Computed values

Zn₃Hg₂CdTe₆ (P3m1, no. 156) was studied in PBEsol, where its volume equals 31 Å³ per atom. Within HSE06, Mg₃RbKGeP₄ (P2, no. 3) is found to have a volume of 25 Å³ per atom. Within r²SCAN+D3(BJ)-ATM, KLaS₂ (potassium lanthanum sulfide) (P6₃/mmc, no. 194) is found to have a volume of 29 Å³ per atom. In experiments on KLaS2 (R-3m), the volume is 28.79 Å³/atom (300 K, diffraction). Sc2AlN3 (C2/m) was studied in LDA, where its volume equals 10 Å³ per atom. NbPd2Al (P4/mmm) was studied in HISS, where its volume equals 15 Å³ per atom. Within HSE06, Pt₆TaMg (Cmmm, no. 65) is found to have a volume of 15 Å³ per atom. Within PET-OMat-S (machine-learned potential), AuNi₂Y₃ (P4/mmm, no. 123) is found to have a volume of 21 Å³ per atom. Within r²SCAN+SOC, CaZn2Ge2 (Fmmm) is found to have a volume of 19 Å³ per atom. When CaZn2Ge2 (I4/mmm) is measured, the volume is 19.23 Å³/atom (diffraction). Within PBEsol, AlGaInP₃ (P6₃mc, no. 186) is found to have a volume of 22 Å³ per atom. ordered Sn₀.₂₅Si₀.₇₅ (R3m, no. 160) was studied in LDA, where its volume equals 23 Å³ per atom. Within rMS-RPBEl, Sc2HfN3 (P-3m1) is found to have a volume of 12 Å³ per atom. Within r2SCAN, Ta2Se3 (P21/m) (-1.2% biaxial strain in the (100) plane) is found to have a volume of 20 Å³ per atom. Within HSE06, YMoO4 (C2/c) is found to have a volume of 12 Å³ per atom. Within HSE06, MgZn5O6 (P-3m1) (at 6 GPa) is found to have a volume of 9 Å³ per atom. Within HSE06, K2NiF4-type ZrBa₂O₄ is found to have a volume of 17 Å³ per atom. Experimentally, it has a volume of 17.16 Å³/atom (diffraction). ordered CsAgZn₀.₅Hg₀.₅Se₂ (C222, no. 21) was studied in HSE06, where its volume equals 29 Å³ per atom. Within SevenNet-0 (machine-learned potential), CrN (chromium(III) nitride) (P6̄2m, no. 189) is found to have a volume of 9 Å³ per atom. In the lab, CrN (Fm-3m) shows a volume of 8.92 Å³/atom (diffraction). Within r2SCAN, Sn₃Ca₄As₅ (Cm, no. 8) is found to have a volume of 25 Å³ per atom. Within LDA, Co3In2Ge (Cmmm) is found to have a volume of 13 Å³ per atom. Within rMS-RPBEl, MnKCsF₂Cl₄ (I4̄m2, no. 119) is found to have a volume of 31 Å³ per atom. HfNi2Si2 (I4/mmm) (at 5 GPa) was studied in HSE06, where its volume equals 13 Å³ per atom. Pd₄Se (P4̄2₁c, no. 114) (biaxially strained by -1% in the (001) plane) was studied in r²SCAN+SOC, where its volume equals 16 Å³ per atom. KH₂I (Pmmn, no. 59) was studied in SevenNet-l3i5+D3(BJ) (machine-learned potential) (remark: doubtful: it relaxed to a cell whose proportions differ from the given one's by over 8%), where its volume equals 31 Å³ per atom. HfSnS4 (C2/c) was studied in rev-vdW-DF2, where its volume equals 23 Å³ per atom. CoSn₂ (cobalt distannide) (I4/mcm, no. 140) (uniaxial strain ε = +2.4% along [100]) was studied in TM, where its volume equals 18 Å³ per atom. In the lab, unstrained CoSn2 (I4/mcm) shows a volume of 18.42 Å³/atom (diffraction). Within r2SCAN, PbIn₂I₅Cl (P1, no. 1) is found to have a volume of 41 Å³ per atom. Ga₅InNPSb₄ (Pmm2, no. 25) was studied in SG4, where its volume equals 24 Å³ per atom. KAlC2O6 (R-3) was studied in SevenNet-0 (machine-learned potential), where its volume equals 12 Å³ per atom. SnSc₄N₂Se (P6̄m2, no. 187) was studied in MACE-MPA-0 (machine-learned potential), where its volume equals 16 Å³ per atom. Within SCAN, PdPtAl₂ (P4/mmm, no. 123) is found to have a volume of 14 Å³ per atom. MgPbSSe (P4̄m2, no. 115) was studied in PBEsol, where its volume equals 30 Å³ per atom. PtBr₂ClI (C2/m, no. 12) was studied in rVV10, where its volume equals 28 Å³ per atom.